First-principles data

We ran r2SCAN on Sc3SiTe2 [P-3m1, no. 164] and found that its density is 4.82 g/cm³, its energy above competing phases is 42 meV/atom, its cohesive energy is 4.71 eV/atom and its states at Fermi level is 0.40 per eV per atom.
When KSb2Se4 [P-1] is calculated with r²SCAN+rVV10, the elongation of the equilibrium shape is 1.17, the flatness of the equilibrium shape is 1.348, the share of the equilibrium shape on its main form of face is 23 %, the mean surface energy of the equilibrium shape is 0.29 J/m², the formation energy of a 5 nm particle is -0.504 eV per atom and the sphericity of the equilibrium shape is 0.89.
When G-phase Zr6Ni7Al16 is calculated with r2SCAN, the bulk modulus is 141 GPa.
We ran r²SCAN+D4 on TaSe5 [Cmcm, no. 63] and found that its barrier to sliding is 3.37 meV/Å² and its barrier to sliding, at the harder gap if there are two is 3.37 meV/Å².
When chalcopyrite copper aluminium diselenide is calculated with HSE06, the computed least direct gap is 2.28 eV, the density is 4.70 g/cm³ and the energy above competing phases is -77 meV/atom. In the lab, it shows a band gap of 2.61 eV (diffuse reflectance) and a density of 4.7 g/cm³ (chalcopyrite).
When Y7InMo8F48 [R-3, no. 148] is calculated with r²SCAN+U, the formation energy is -3.49 eV per atom.
We ran r2SCAN on the (11-21) face of Y3Rh2In3 [P-62m, no. 189] and found that its adsorption energy of O by r2SCAN is -1.827 eV.
We ran PBEsol on 2H-CuCoO2 and found that its volume is 9.7 Å³ per atom. Experimentally, CuCoO2 (R-3m) has a volume of 10.05 Å³/atom (diffraction).